First-principles data

## InGa2BSb3P (Cm, No. 8)
DFT (LDA) results
formation energy: 0.09 eV/atom

## SnGe7 (Pmm2)
DFT-r2SCAN results
lowest optical phonon at the zone centre (negative if imaginary): 61.77 cm⁻¹
mean lattice thermal conductivity at 300 K: 29.76 W/(m K)
mean lattice thermal conductivity at 300 K with a single isotope of each element: 32.61 W/(m K)
experiment: Ge0.875Sn0.125 (alloy, Fd-3m): thermal conductivity = 5.2 W/(m K) (film, 700 nm, 295 K, Raman thermometry)

## B8 BaO, +2.4% axial strain in the [1-100] direction
PBEsol+D3(BJ)+SOC results
volume: 19.4 Å³/atom

## Sn2PbO6 (Cm, No. 8)
DFT-r2SCAN results
formation energy: -1.50 eV/atom

## Ti2SSeTe2 (P3m1, No. 156)
vdW-DF-C09 results
volume: 23.4 Å³/atom

## BeS (Fm-3m)
rVV10 results
volume: 12.7 Å³/atom

## AuNi7 (Fm-3m)
EAM (force field) results
remark: without LO-TO splitting
highest zone-center phonon frequency: 290 cm-1

## Y2Ni4SnSi3 (Amm2, No. 38)
PET-OMat-S (machine-learned potential) results
formation energy: -0.74 eV/atom

## Zn3S2Te (R3m)
DFT-HSE06 results
calculated band gap: 1.32 eV

## CaSO4 (Cmcm, No. 63)
DFT-PBEsol results
remark: without LO-TO splitting
highest zone-center phonon frequency: 1195 cm-1
experiment: highest zone-centre phonon = 1160 cm⁻¹ (Raman)

## NiSi2 (Fm-3m, No. 225), -1% equibiaxial strain in (001)
DFT (LDA) results
resistivity times mean free path, ρλ (in the basal plane): 12.56 10⁻¹⁶ Ω m²
resistivity times mean free path, ρλ (along c): 11.79 10⁻¹⁶ Ω m²
energy relative to the unstrained cell: 1.076 meV/atom
mean in-plane stress, positive in tension: -1.565 GPa

## V4TiO8 (C2/m, No. 12)
DFT-r2SCAN results
remark: not the ground state
density: 4.489 g/cm³
mean distance to the nearest neighbour: 1.931 Å
lattice constant a: 11.12 Å
lattice constant b: 3.013 Å
lattice constant c: 9.763 Å
β of the conventional cell: 120.8 °